GW (G0W0 from PBE) predicts that hexagonal NaClF$_2$ in P6$_3$/mmc has a calculated minimum direct band gap of 6.768 eV.
M05-2X predicts that tetragonal Ba1 Hf1 N2 in I-42d, No. 122 (lattice fixed to that of BaTiN2) has a calculated minimum direct band gap of 6.057 eV. As measured, unstrained Ba1 Hf1 N2 (P4/nmm) has a smallest direct gap of 2.18 eV (298 K, diffuse reflectance).
evGW@r²SCAN gives orthorhombic Sn$_3$ZnO$_4$ in Pmm2 a calculated minimum direct band gap of 2.732 eV.
HSE gives orthorhombic Ge$_3$O$_4$ in Pbam a calculated minimum direct band gap of 2.369 eV.
r²SCAN0 gives trigonal AlGa$_3$P$_4$ in P3m1 a calculated minimum direct band gap of 3.258 eV.
HSE gives monoclinic Hg$_2$As$_3$Br in C2/c a calculated minimum direct band gap of 1.846 eV.
RS-DDH gives cubic AlYF$_6$ in Fm$\bar{3}$m a calculated minimum direct band gap of 12.80 eV.
DFT-LDA gives rhombohedral BeCs$_4$Sb$_2$ in R$\bar{3}$m (lattice parameters set to Cs$_4$BeAs$_2$ values) a calculated minimum direct band gap of 1.478 eV.
DD-r²SCANH predicts that monoclinic RbCsH$_4$N$_2$ in Pm (biaxial ε$_∥$ = +1.5%, (001) plane) has a calculated minimum direct band gap of 5.249 eV.
TM gives tetragonal Al$_2$MgSe$_4$ in I$\bar{4}$2m (+3% biaxial strain in (001), no Poisson relaxation) a calculated minimum direct band gap of 2.274 eV.
HSE predicts that rhombohedral MoLa$_6$O$_{12}$ in R$\bar{3}$ (external pressure of 2 GPa) has a calculated minimum direct band gap of 3.742 eV.
HSE gives InGa2Sb3 in I-4m2 (at 1 GPa) a calculated minimum direct band gap of 0.618 eV.
HISS predicts that tetragonal MgCl$_2$ in I$\bar{4}$2d has a calculated minimum direct band gap of 7.578 eV. Measurements on MgCl2 (R-3m) find a band gap of 9.2 eV.
SCAN0 predicts that orthorhombic TiLi$_2$O$_3$ in Cmmm has a calculated minimum direct band gap of 5.649 eV.
GW (G0W0 from r²SCAN) gives orthorhombic SnZnCdO$_4$ in Imma a calculated minimum direct band gap of 2.012 eV.
HISS+SOC predicts that tetragonal SnCd$_2$SiP$_4$ in I$\bar{4}$ (biaxial ε$_∥$ = +1.2%, (110) plane) has a calculated minimum direct band gap of 2.243 eV.
DSH predicts that LaRhF6 in R-3 (on the lattice of YRhF6) has a calculated minimum direct band gap of 8.340 eV.
HSE gives tetragonal Cu$_2$SrO$_2$ in I4$_1$/amd a calculated minimum direct band gap of 3.210 eV. In experiments on it, the band gap is 3.3 eV (tetragonal, direct).
HSE gives chalcopyrite AgAlSe2 in I-42d a calculated minimum direct band gap of 2.330 eV. Experiment gives it a band gap of 2.55 eV (chalcopyrite).
PBE0 gives BeCdPb2P4 in I-4 a calculated minimum direct band gap of 1.081 eV.
HSE gives trigonal LaCsS$_2$O$_8$ in P$\bar{3}$m1 a calculated minimum direct band gap of 6.877 eV.
B1WC gives α-N in Pa$\bar{3}$ a calculated minimum direct band gap of 9.303 eV. Experiment gives N2 (Pa-3) an optical gap of 8.5 eV (film, 6 K, VUV absorption).
PBEsol0 predicts that cubic K1 N2 P1 in Fd-3m, No. 227 (lattice fixed to that of RbPN2) has a calculated minimum direct band gap of 4.352 eV.
vdW-DF-cx gives orthorhombic Sb$_4$Se$_3$ in Pnma (external pressure of 2 GPa) a calculated minimum direct band gap of 0.692 eV.
r²SCAN gives rhombohedral BiBa$_2$SbO$_6$ in R$\bar{3}$ a calculated minimum direct band gap of 3.273 eV.
r²SCAN gives rhombohedral AlGa$_4$P$_2$As$_3$ in R3m (biaxial ε$_∥$ = +1.5%, (0001) plane) a calculated minimum direct band gap of 1.325 eV.
HLE17 gives monoclinic Ga$_2$Al$_3$InN$_6$ in Cm (biaxial ε$_∥$ = -3%, (001) plane) a calculated minimum direct band gap of 3.102 eV.
DFT-LDA gives LiNaZnS2 in C2/c a calculated minimum direct band gap of 2.595 eV. Experiment gives LiNaZnS2 (alloy, P-3m1) a band gap of 3.41 eV (UV-Vis transmission).
HSE predicts that monoclinic AlInSc$_2$N$_4$ in P2/m has a calculated minimum direct band gap of 2.708 eV.
HSE predicts that delafossite GaAgO$_2$ in R$\bar{3}$m (sheared by +4.5% between the [11$\bar{2}$0] and [0001] axes) has a calculated minimum direct band gap of 3.443 eV, a strain energy E$_s$ of 1.112 meV/atom and a shearing stress of 0.663 GPa. Experimentally, unstrained GaAgO2 (Pna21) has a band gap of 2.19 eV (powder).
HISS gives trigonal In$_2$Sc$_3$YN$_6$ in P3m1 a calculated minimum direct band gap of 2.555 eV, a hole conductivity effective mass (directional harmonic mean) of 0.411 m0, a Voigt–Reuss–Hill shear modulus of 139.0 GPa, a Hill Young's modulus E$_H$ of 342.4 GPa, an elastic stiffness constant C$_{11}$ of 419.4 GPa and an elastic stiffness constant C$_{12}$ of 120.3 GPa.
HSE12 gives 4H-ZnS (+2% strain along [11$\bar{2}$0], no Poisson relaxation) a calculated minimum direct band gap of 3.673 eV. Experimentally, unstrained ZnS (4H, P63mc) has a band gap of 3.85 eV.